Al$_{12}$C$_{5}$S$_{8}$ (I-4) was studied in r2SCAN+rVV10, where its shear modulus μ equals 64 GPa and its elastic modulus equals 159 GPa.

copper(I) nitrate (R-3c) was studied in r2SCAN+U+rVV10, where its atomic volume equals 10.0 Å³/atom.

Within r2SCAN+rVV10, Rh$_{2}$Pt$_{2}$La$_{7}$KTe$_{6}$ (P-3m1) is found to have a bulk modulus of 60 GPa.

Within r²SCAN, WRu2Ir (Pmm2) is found to have a formation energy from the elements of -0.17 eV/atom.

Within r²SCAN, Ga$_{3}$BN$_{4}$ (P1) is found to have a formation energy from the elements of -0.63 eV/atom.

ScAs$_{2}$I$_{9}$ (P1) was studied in HSE, where its theoretical VBM–CBM gap equals 2.80 eV.

Within r²SCAN, Cu$_{2}$Sr$_{3}$F$_{12}$ (Ia-3d) is found to have a bulk modulus of 48 GPa.

Ir$_{6}$Y$_{7}$ (I4/mmm) (spin-restricted) was studied in r²SCAN, where its formation energy from the elements equals -0.82 eV/atom.

tetragonal yttrium dicarbide (I4/mmm) was studied in rev-vdW-DF2, where its magnetic moment per atom equals 0.00 μB/atom.

ordered ThCd$_{0.5}$Zn$_{0.5}$AsN (P4/nmm) was studied in r2SCAN+rVV10, where its formation energy from the elements equals -1.30 eV/atom.

Within an estimate of Ce³⁺'s light (PBEsol ΔSCF and a learned potential's force constants, scaled to measurement), Li2CaMg4Al2N6 (P-1) is found to have an estimated Ce³⁺ 5d→4f emission energy of 1.78 eV.

The (101) surface of LuMgAlO4 (Pnma) (against: GaN) was studied in band alignment (HSE06, as a correction to r2SCAN), where its HSE06 conduction band offset relative to GaN equals 1.31 eV, its E$_{v}$(GaN) − E$_{v}$ at the HSE06 level equals 1.00 eV and its limiting band-offset barrier for carriers from GaN at the most stable face (HSE06) equals 1.00 eV.

Within r²SCAN, Li$_{3}$NaGeO$_{4}$ (I4$_{1}$/a) is found to have a bulk modulus of 65 GPa.

Within r2SCAN+rVV10, NiLu$_{2}$Sb$_{2}$ (I-42d) is found to have a shear modulus μ of 53 GPa and an elastic modulus of 133 GPa.

NbZr$_{2}$O$_{2}$N$_{3}$ (Cmcm) was studied in r²SCAN (remark: no self-trapped carrier was found), where its energy gain on self-trapping of an excess electron equals 0.00 eV.

Within r2SCAN+rVV10, tellurium (R-3m) is found to have an atomic volume of 31.8 Å³/atom. Measurements on Te (P3221) find a volume of 33.77 Å³/atom (diffraction).

Ba26MgO27 (Fm-3m) was studied in r2SCAN0, where its atomic volume equals 20.6 Å³/atom.

Within r²SCAN, Co$_{4}$Zr$_{16}$As$_{17}$ (P-3m1) (remark: the magnetic order is undecided) is found to have a magnetic moment per atom of 0.00 μB/atom.

Within r²SCAN, ordered InGa$_{0.5}$Al$_{0.5}$O$_{3}$ (Cm) is found to have a bulk modulus of 158 GPa.

Within r²SCAN, NiLaO$_{3}$ (P6$_{3}$/mmc) is found to have a bulk modulus of 184 GPa. Experimentally, NiLaO3 (R-3c) has a bulk modulus of 188 GPa (powder, room-temperature measurement).

Sm6MoO12 (R-3) was studied in r2SCAN+rVV10, where its atomic volume equals 14.4 Å³/atom.

Within r²SCAN, PbBa$_{2}$O$_{3}$ (P2$_{1}$3) is found to have a bulk modulus of 43 GPa.

CaSbS$_{2}$F (P4/nmm) was studied in vdW-DF3-opt2, where its elongation of the crystal's equilibrium form equals 1, its equilibrium morphology flatness equals 1.89, its Wulff area ratio A$_{hkl}$/A$_{total}$ for the dominant form equals 47 %, its Wulff-averaged surface energy equals 0.40 J/m², its 5 nm particle formation energy equals -1.776 eV/atom and its sphericity (Wulff construction) equals 0.84.

calcium silicon nitride (P2$_{1}$2$_{1}$2$_{1}$) was studied in PBEsol, at the excited state's structure, where its energy gap from the Ce³⁺ 5d level up to the bottom of the conduction band equals 0.86 eV.